Simulation summary

Q: What does DFT-PBE give for Ir2RuW (#25) (uniaxial [001] strain of +1%)?
A: The density of states within about 0.2 eV of the Fermi level is 0.601 states/eV per atom, the mean Fermi velocity is 4.893 10⁵ m/s, the energy relative to the unstrained cell is 2.224 meV/atom and the uniaxial stress, positive in tension is 4.911 GPa.

Q: What does DFT-r2SCAN give for In2AlN3 (Immm) (on the lattice of Sc2AlN3)?
A: The mean distance to the nearest neighbour is 2.111 Å and the mean distance from the In site to its 6 nearest neighbours is 2.229 Å.

Q: What does DFT-r2SCAN give for InBP2 (#115)?
A: The bulk modulus is 101 GPa.

Task: estimate the PET-OMat-S+D3(BJ) (machine-learned potential) result for RuNiGe2 (Pmn21) (-1% biaxial strain in the (010) plane).
Answer: volume 13.9 Å³ per atom

Q: What does DFT-r2SCAN give for a freestanding sheet of PbO?
A: The computed band gap is 2.95 eV.

Q: What does DFT-PBEsol give for wurtzite GaN (P63mc) (-0.75% biaxial strain in the (0001) plane)?
A: The volume is 11.2 Å³ per atom.
As measured, unstrained GaN (P63mc) has a volume of 11.52 Å³/atom (diffraction).

Task: estimate the DFT (LDA) result for A-type Y2O3 (P-3m1) (remark: doubtful: it includes the strain energy of another functional's geometry).
Answer: energy relative to the Ia-3 structure 36.35 meV/atom

Q: What does DFT (LDA) give for SnS2 (Fd-3m) (remark: doubtful: it includes the strain energy of another functional's geometry)?
A: The energy relative to the P63mc structure is 5.74 meV/atom.

Task: estimate the DFT-r2SCAN result for a sheet of SnPtS2Se2.
Answer: hole mass (harmonic mean over directions) 0.415 m_e

Task: estimate the revPBE result for MnS (R-3m) (+3% biaxial strain in the (10-10) plane).
Answer: magnetic moment 0.00 μB per atom

Task: estimate the DFT-r2SCAN result for SnIn4Ni5 (#8) (keeping the Cu5In4Sn lattice).
Answer: mean distance to the nearest neighbour 2.611 Å and mean distance from the Ni site to its first shell of neighbours 2.756 Å

Q: What does DFT-r2SCAN give for CuSrN (#194)?
A: The bulk modulus is 95 GPa.

Q: What does DFT-PBEsol give for LaSnAlTiO6 (F-43m) (-3.6% uniaxial strain along [001], other dimensions held)?
A: The electron effective mass is 1.25 electron masses.

Q: What does DFT-r2SCAN give for V4TiSi3 (#140) (+2.4% equibiaxial strain in (001), other strain components zero)?
A: The energy relative to the unstrained cell is 21.65 meV/atom and the mean in-plane stress, positive in tension is 10.57 GPa.

Task: estimate the HSE03 result for CaMg2SrH8 (#164).
Answer: computed smallest direct gap 3.253 eV

Task: estimate the DFT-r2SCAN result for antifluorite PbMg2 (remark: without LO-TO splitting).
Answer: highest zone-center phonon 207 cm⁻¹

Q: What does DFT-PBE give for ZrTiN2 (R-3m) (-2.4% biaxial strain in the (0001) plane)?
A: The strain normal to the (0001) plane is 1.964 %.

Task: estimate the PBE+U result for TlEu4Mg (#69).
Answer: volume 38.1 Å³ per atom

Q: What does DFT-PBEsol give for a freestanding sheet of Ga2SeS (remark: doubtful)?
A: The ionization energy is 5.91 eV.

Task: estimate the vdW-DF-C09 result for AlBNSb (P-6m2).
Answer: lowest optical phonon at the zone centre (negative if imaginary) -276.8 cm⁻¹

Task: estimate the DFT-PBEsol result for quartz-type GeO2 (uniaxial [1-100] strain of -1.5%).
Answer: lowest optical phonon at the zone centre (negative if imaginary) 116.7 cm⁻¹, mean electronic relative permittivity 3.193 and long-wavelength refractive index (mean over directions) 1.787
Experiment gives unstrained GeO2 (P42/mnm) an electronic permittivity of 4.4 (along c). Experiment gives unstrained GeO2 (quartz, P3121) a refractive index of 1.735.

Q: What does GFN1-xTB (tight binding) give for Al3PAs2 (P3m1)?
A: The bulk modulus is 68 GPa.

Q: What does DFT-r2SCAN give for rutile WO2 (#136)?
A: The volume is 11.1 Å³ per atom.
In the lab, WO2 (P21/c) shows a volume of 11.09 Å³/atom (diffraction).

Task: estimate the Stillinger-Weber (force field) result for a sheet of WMoS4 (+1.5% biaxial strain in its plane) (remark: without LO-TO splitting).
Answer: highest zone-center phonon 498 cm⁻¹